Computed values

Task: estimate the r2SCAN+rVV10 result for CsAg2CuSe3 [P42/mmc].
Answer: net magnetic moment μ 0.00 Bohr magnetons per atom

Q: What does r2SCAN+U+rVV10 give for tetragonal Mn(BF$_{4}$)F [I$\bar{4}$]?
A: The net magnetic moment μ is 0.00 Bohr magnetons per atom.

Task: estimate the r²SCAN result for rhombohedral MnFe$_{2}$S$_{4}$ [R3m].
Answer: net magnetic moment μ 0.66 Bohr magnetons per atom

Q: What does r²SCAN give for L21 Ni$_{2}$FeAl?
A: The calculated density is 7.17 g/cm3, the energy above the convex hull of competing phases is 47 meV atom⁻¹, the E$_{coh}$ is 4.74 eV atom⁻¹ and the Fermi-level density of states is 0.96 per eV per atom.

Q: What does HSE06 give for monoclinic Sr$_{2}$ZnWO$_{6}$ [C2/m]?
A: The calculated E$_{gap}$ is 4.69 eV.

Q: What does PBE give for NaPrTe2 [R-3m]?
A: The V/N is 34.4 Å³/atom.
When NaPrTe2 (Fd-3m) is measured, the volume is 33.19 Å³/atom (diffraction).

Q: What does r²SCAN give for hexagonal CuCrO$_{4}$ [P6$_{4}$22]?
A: The net magnetic moment μ is 0.00 Bohr magnetons per atom.

Task: estimate the r²SCAN result for monoclinic CsSc$_{5}$S$_{8}$ [C2/m].
Answer: V/N 23.1 Å³/atom

Task: estimate the r²SCAN result for orthorhombic TaIrP [Pnma].
Answer: calculated E$_{gap}$ 0.00 eV

Q: What does r²SCAN give for tetragonal CaAuAs [I4$_{1}$md]?
A: The V/N is 23.0 Å³/atom.

Task: estimate the r²SCAN result for NbN2 [I4/mcm].
Answer: shear modulus G 200 GPa and Young's modulus E 502 GPa

Task: estimate the r²SCAN result for hexagonal BaRh$_{6}$Bi$_{4}$ [P$\bar{6}$m2].
Answer: ΔH$_{f}$ -0.21 eV atom⁻¹

Q: What does evGW0 give for elpasolite K2LiScF6 [Fm-3m]?
A: The calculated E$_{gap}$ is 12.43 eV.

Q: What does r²SCAN give for tetragonal NaInAl$_{2}$Se$_{4}$ [I422]?
A: The ΔH$_{f}$ is -0.98 eV atom⁻¹.

Task: estimate the r2SCAN+rVV10 result for rhombohedral CrTiO$_{3}$ [R$\bar{3}$].
Answer: V/N 10.0 Å³/atom

Task: estimate the r2SCAN+U result for orthorhombic Mg$_{2}$NiO$_{2}$(BO$_{3}$) [Pbam].
Answer: energy of the lowest non-ferromagnetic order relative to the ferromagnetic state -8 meV per magnetic atom

Q: What does r2SCAN+rVV10 give for hexagonal AcZnGe [P$\bar{6}$m2]?
A: The calculated density is 8.11 g/cm3, the E$_{coh}$ is 3.93 eV atom⁻¹ and the Fermi-level density of states is 0.456 per eV per atom.

Task: estimate the r²SCAN result for monoclinic CsAgF$_{5}$ [P2$_{1}$].
Answer: V/N 18.2 Å³/atom

Q: What does HSE06+D3 give for β-Bi$_{5}$O$_{7}$I?
A: The calculated E$_{g}$^dir is 3.83 eV, the calculated band-gap energy (incl. SOC) is 3.31 eV, the calculated density is 9.07 g/cm3 and the energy above the convex hull of competing phases is 7 meV atom⁻¹.
Experimentally, Bi5O7I (orthorhombic, Ibca) has a band gap of 2.59 eV (powder, UV-Vis diffuse reflectance).

Task: estimate the HSE06 result for WNiSi [Cmcm].
Answer: calculated E$_{gap}$ 0.00 eV

Task: estimate the r²SCAN result for orthorhombic CaMgH$_{4}$ [Cmc2$_{1}$].
Answer: ΔH$_{f}$ -0.46 eV atom⁻¹

Task: estimate the PBE result for rhombohedral Ba$_{2}$BiNbO$_{6}$ [R$\bar{3}$].
Answer: calculated E$_{g}$^dir 2.22 eV
In experiments on Ba2BiNbO6 (double perovskite, R-3), the smallest direct gap is 3.24 eV (film, UV-vis transmission and reflection).

Task: estimate the HSE06 result for trigonal ordered Na$_{0.5}$Li$_{0.5}$SbO$_{3}$ [P$\bar{3}$1m].
Answer: net magnetic moment μ 0.00 Bohr magnetons per atom

Q: What does r2SCAN+rVV10 give for tetragonal Fe$_{2}$BrF$_{5}$ [P4/nbm]?
A: The maximum local magnetic moment is 3.89 μB, the magnetic polarization J is 0.00 T and the energy of the lowest non-ferromagnetic order relative to the ferromagnetic state is -225.2 meV per magnetic atom.

Task: estimate the r²SCAN result for KPtIn4 [P4/mmm].
Answer: ΔH$_{f}$ -0.27 eV atom⁻¹

Q: What does r2SCAN+rVV10 give for monoclinic ReO$_{2}$Cl$_{2}$ [C2/m]?
A: The calculated E$_{gap}$ is 0.32 eV.

Q: What does r2SCAN+U give for trigonal MnSi$_{2}$B$_{2}$O$_{8}$ [P321]?
A: The ΔH$_{f}$ is -2.76 eV atom⁻¹.

Q: What does r2SCAN with spin-orbit coupling give for hexagonal BaTiWO$_{6}$ [P6$_{3}$22]?
A: The spin splitting at the top of the valence band with the r2SCAN meta-GGA is 1 meV, the Rashba parameter at the VBM (r2SCAN) is 0.06 eV Å, the proportion of spin along one axis at the top of the valence band (r2SCAN meta-GGA) is 50 %, the conduction-band-edge spin splitting calculated with r²SCAN is 0.000 meV and the r2SCAN VBM valley splitting is 0.000 meV.

Task: estimate the derived from r2SCAN and from the RPA on formation and cohesion (on PBE's orbitals) result for NiAs-type TiS.
Answer: random-phase approximation (RPA) correction to the energy of formation 0.04 eV atom⁻¹

Task: estimate the r2SCAN+rVV10 result for trigonal CsRb$_{2}$As [P$\bar{3}$m1].
Answer: V/N 43.2 Å³/atom

Task: estimate the r²SCAN result for tetragonal Mn$_{3}$ZnP$_{2}$ [P$\bar{4}$m2].
Answer: V/N 15.2 Å³/atom

Task: estimate the r²SCAN result for Ca4PtO6 [R-3c].
Answer: net magnetic moment μ 0.00 Bohr magnetons per atom